Calculations on In2S2Se (space group I41md) with PBEsol yield a calculated direct band gap of 1.657 eV.
Calculations on tetragonal TiTaNb2Ge2 (space group P4mm) with MS-B86bl yield a DOS near EF (about ±0.2 eV) of 0.489 states/eV per atom.
Calculations on trigonal Hf2Ti3MoN6 (space group P-3m1) with PBEsol+DMFT yield a calculated band-gap energy of 0.0 eV.
With HSE06, we obtain for CuO (space group P42/mmc) (+4.5% biaxial strain in the (100) plane, other dimensions held) a wavenumber of the lowest-lying optical phonon at the Brillouin zone centre (negative if imaginary) of 167.1 cm-1.
Calculations on rock-salt barium oxide with r²SCAN+D4 yield a mean atomic volume of 21 Å3/atom.
With r2SCAN, we obtain for tetragonal TiMoN2 (space group I4_1/amd) a mass density of 7.298 g cm⁻³, an average nearest-neighbor distance of 2.101 Å, an a-axis lattice constant of 4.287 Å, a lattice constant c of 8.511 Å and a ⟨d⟩ from the Mo site to its 6 NNs of 2.152 Å.
Calculations on rhombohedral ZnIn2SnO6 (space group R3) (+1.2% uniaxial strain along [0001]) with r²SCAN+rVV10 yield a mean atomic volume of 12 Å3/atom.
With PBEsol, we obtain for RbNiAsF6 (space group P3) (remark: doubtful) an average electron effective mass of 8.82 m_0.
With LDA, we obtain for tetragonal cobalt disilicide (space group I4/mcm) (at 6 GPa) a DOS near EF (about ±0.2 eV) of 0.327 states/eV per atom.
With BLYP, we obtain for AlB2-type calcium disilicide (space group P6/mmm) (remark: without LO-TO splitting) a maximum zone-center phonon frequency (no LO-TO splitting) of 356 cm-1. Experimentally, CaSi2 (layered Zintl phase, R-3m) has a highest zone-centre phonon of 415 cm⁻¹ (powder, Raman spectroscopy).
With mBEEF, we obtain for tetragonal K3In2Cl5 (space group I4/mmm) a directionally averaged hole effective mass (harmonic mean) of 0.587 m_0.
Calculations on rhombohedral bromine (space group R-3m) with LDA yield a mean atomic volume of 30 Å3/atom. Measurements on Br (Cmce) find a volume of 32.57 Å³/atom (123 K, diffraction).
Calculations on tetragonal calcium fluoride (space group P4_2/mnm) with r2SCAN yield a calculated band-gap energy of 7.6 eV. When CaF2 (fluorite, Fm-3m) is measured, the band gap is 12.0 eV.
Calculations on tetragonal Ti3Au (space group P4/mmm) (+2% biaxial strain in the (001) plane) with EAM (force field) (remark: doubtful: it relaxed to a cell whose proportions differ from the given one's by over 8%) yield a mean atomic volume of 18 Å3/atom. Measurements on unstrained Ti3Au (Pm-3m) find a volume of 17.83 Å³/atom (diffraction).
Calculations on rhombohedral silicon phosphide (space group R3m) with OFR2 yield a calculated band-gap energy of 0.3 eV. Experiment gives SiP (Cmc21) a band gap of 1.71 eV.
With PBEsol+U, we obtain for triclinic Cs2PuBr3Cl3 (space group P1) a max. atomic spin moment ms of 4.069 μ_B.